First-principles data

compound  symmetry  system  method  remark  result  expt.
C54 titanium disilicide  Fddd  -  PBE  -  volume 14.2 Å³ per atom  volume = 14.14 Å³/atom (diffraction)
GaMnNi2  I4/mmm  -  LDA  -  net magnetic moment μ 1.02 μB/atom  GaMnNi2 (L21, Fm-3m): saturation moment per atom = 1.04 μB (spontaneous magnetisation at 4.2 or 5 K)
orthorhombic ZnGeN2  Pna21  -  PBE  doubtful: it includes the strain energy of another functional's geometry  heat of formation -0.17 eV atom⁻¹  -
Co2Fe2Ni(001)  C2/m  10.9 Å film  PBE  -  electron work function 4.15 eV  -
GeHfN8Si4  Pm  -  GFN1-xTB (tight binding)  doubtful  hole eff. mass (directional harmonic avg.) 3.684 m_0  -
BiS6Sb3  Cm  -  r2SCAN+D3(BJ)  -  computed bandgap energy 1.30 eV  -
Al5Cu3Ru2(110)  C2/m  15.9 Å film  PBEsol  -  surface energy 1.94 J m⁻²  -
GeO4Zn3  R3m  neutral vacancy on the Zn sublattice (VZn) (3-fold site), 32-atom cell, from the pure elements  LDA  doubtful: it includes the strain energy of another functional's geometry  formation enthalpy 0.94 eV  -
NbO4Zr  P-4m2  Zr-site Hf (HfZr), 1 in 4  PBEsol  doubtful  DOS within ~0.4 eV of E_F 0.504 states/eV per atom  -
Ir3Pt  P63/mmc  -  r2SCAN  -  DOS within ~0.2 eV of E_F 1.494 states/eV per atom  -
carbon (C)  -  substitutional F impurity (FC) in a sheet, 1 in 32  PBEsol  -  electron work function 4.88 eV  -
rock-salt HfC  Fm-3m  (110) surface, 8.1 Å film  PBEsol  -  ⟨d_NN⟩ 2.231 Å; slab thickness between the outermost nuclei 6.418 Å; separation of the closest pair of atoms 2.173 Å  -
AuCSr2(001)  Cmcm  12.5 Å film  PBEsol  -  surface energy 0.57 J m⁻²  -
S3Sn2Te  Ima2  S-site N (NS) (site 1 of 2), 1 in 12  MACE-MPA-0 (machine-learned potential)  -  substitution energy E_sub 2.34 eV  -
AlMg  Fd-3m  -  PBEsol  -  volume 19.1 Å³ per atom  -
YSc2AlN4  P2/m  -  PBE  doubtful: the cell and its end members may not have kept one structure  YSc3N4–YAl3N4 mixing energy (Cmmm endmembers as reference) 76.15 meV atom⁻¹  -